Calculations on LaAcAl6 (P-6m2) with r²SCAN yield a mass density of 4.67 g cm⁻³, an E_hull (compound itself excluded from the hull) of 8 meV per atom, a cohesive energy of the solid of 4.07 eV/atom and a density of states at the Fermi energy of 0.39 per eV per atom.
Calculations on the (001) face of tetragonal RePt2 (I4/mmm, no. 139) with GGA-PBE yield an electron work function of 5.01 eV.
Calculations on Li-doped ZnTe (10^18 cm⁻³) grown at 1000 °C with an anion share of 0.4 with VASP (PBEsol with hybrid band edges) yield a base-10 logarithm of the hole concentration per cm³ of 17.61, a solid solubility as log10(atoms/cm³) of 21.08 and a dopant chemical potential relative to saturation of -0.659 eV.
With our DFT code (PBEsol), we obtain for Si: the Si(001) surface with 1 B, 1 Ge and 1 Si added, structure c637f8 an energy change from the start of 0.25 eV.
With r²SCAN+rVV10, we obtain for L12 TiPd3 a computed energy gap of 0.00 eV.
Calculations on cubic La3InI3 (Pm-3m, no. 221) with r²SCAN+rVV10 yield a magnetic moment per atom of 0.00 μ_B/atom.
Calculations on HfO2: monoclinic HfO2 with 1 Ti added, and 1 Hf and 1 O removed, structure 2f652e with our DFT code (PBEsol) yield an energy change from the start of -0.22 eV.
Calculations on the (100) face of antiperovskite Co3AlC with r²SCAN yield a surface energy of 2.05 J/m2.
Calculations on triclinic GaAlSiO5 (P-1, no. 2) (gap: G0W0, wavelength: 589, thickness: 500) with r²SCAN with independent particles and G0W0's gap, at 589 nm yield a real part of the refractive index at 589 nm (provided the direct gap exceeds the photon energy) of 1.69 and a birefringence at 589 nm (if below the direct band gap) of 0.026.
Calculations on the (11-20) surface of YMgGeI (P3m1) with r²SCAN yield a surface energy of 0.71 J/m2.
With Quantum ESPRESSO (PBE, equivalent core), we obtain for a surface with H2N–Si(O)–O–Si–CN dimers under +0.5% strain an O 1s BE shift of -0.52 eV and a Si(2p) core-electron binding energy shift at the left atom of 1.93 eV.
With r²SCAN+rVV10, we obtain for the (0001) surface of ThSiTe (P-3m1) a surface energy of 0.16 J/m2.
Calculations on beta-PdBi2 (compare: structure) with PBEsol against the same structure yield a PBEsol total energy minus that of the lower structure in the attempt's report of 42 meV per atom.
Calculations on orthorhombic Sr2ScAlO5 (Ima2, no. 46) with r²SCAN+rVV10 yield a computed min. direct gap of 3.79 eV.
Calculations on epsilon-zirconium dihydride with r²SCAN+rVV10 yield a mass density of 5.67 g cm⁻³, a cohesive energy of the solid of 4.21 eV/atom and a density of states at the Fermi energy of 0.18 per eV per atom. In experiments on ZrH2 (I4/mmm), the density is 5.6 g/cm³ (298 K) and the cohesive energy is 4.19 eV per atom.
With r²SCAN, we obtain for orthorhombic Gd2Cu3 (Cmce, no. 64) a magnetic moment per atom of 3.13 μ_B/atom.
Calculations on rhombohedral InTaN2 (R-3m, no. 166) with r²SCAN yield an E_form of -0.77 eV/atom.
With r²SCAN+rVV10, we obtain for CsInHf2O6 (P-1) a cell volume per atom of 16.8 Å^3/atom.
Calculations on tetragonal K2La2Bi2O (I4/mmm, no. 139) with r²SCAN+rVV10 yield a mass density of 5.59 g cm⁻³, an E_hull (compound itself excluded from the hull) of 82 meV per atom, a cohesive energy of the solid of 4.11 eV/atom and a density of states at the Fermi energy of 0.14 per eV per atom.
Calculations on AcPaO4 (R-3m) with HSE yield a computed energy gap of 4.88 eV.
With r²SCAN, we obtain for L12 Pt3Ga (Pm-3m) a computed energy gap of 0.00 eV.
Calculations on monoclinic Cu3Br2Cl (C2/m, no. 12) with r²SCAN+rVV10 yield a mass density of 5.12 g cm⁻³ and a cohesive energy of the solid of 3.17 eV/atom.
Calculations on tetragonal ThNTe (P4/nmm, no. 129) with r²SCAN+rVV10 yield a largest atom-resolved magnetic moment of 0.37 μ_B, a magnetization of 0.00 T, a magnitude of the spin polarization at the Fermi level of 0.0 % and an energy of the lowest non-ferromagnetic order relative to the ferromagnetic state of -9 meV per magnetic atom.
With r²SCAN, we obtain for the (001) surface of K3W2Co4As6 (C2/m) an electron work function of 1.34 eV.
Calculations on hexagonal SrBe3O4 (P-62c, no. 190) with r²SCAN yield a mass density of 3.65 g cm⁻³, an E_hull (compound itself excluded from the hull) of -10 meV per atom and a cohesive energy of the solid of 6.06 eV/atom.
With r²SCAN+rVV10, we obtain for the (001) surface of PtIrCl8 (C2/m) a valence band maximum below the vacuum level of 6.92 eV.
With r²SCAN, we obtain for chalcopyrite CuBSe2 a mass density of 5.71 g cm⁻³ and a cohesive energy of the solid of 3.97 eV/atom.
Calculations on rhombohedral AgAlTi2O6 (R-3, no. 148) with r²SCAN yield a cell volume per atom of 11.0 Å^3/atom.
Calculations on rhombohedral Sc2Hf9N12 (R-3m, no. 166) with r²SCAN yield a cell volume per atom of 11.8 Å^3/atom.
With r²SCAN, we obtain for tetragonal NaTl2YCl6 (I4/m, no. 87) a magnetic moment per atom of 0.00 μ_B/atom.
With r²SCAN, we obtain for cubic rubidium hexafluorosilicate (Rb2SiF6) (Fm-3m, no. 225) an E_form of -3.42 eV/atom. In the lab, it shows a formation enthalpy of -2912 kJ/mol (298.15 K, National Bureau of Standards evaluated thermochemical data).
With PET-OMat, on slabs that it relaxed and DFT didn't, we obtain for GaAlF6 (R-3) a ⟨γ⟩_Wulff (MLIP-only slab relaxation) of 0.76 J/m2, a Wulff area fraction of the predominant crystal form, from slabs optimized solely with a machine-learned interatomic potential of 37 %, a Wulff shape flatness (slabs relaxed with an MLIP only) of 1.02, an elongation of the equilibrium crystal habit, based on surface slabs optimised with a machine-learned potential alone of 1 and a Wulff shape sphericity from slabs relaxed only with a machine-learned potential of 0.95.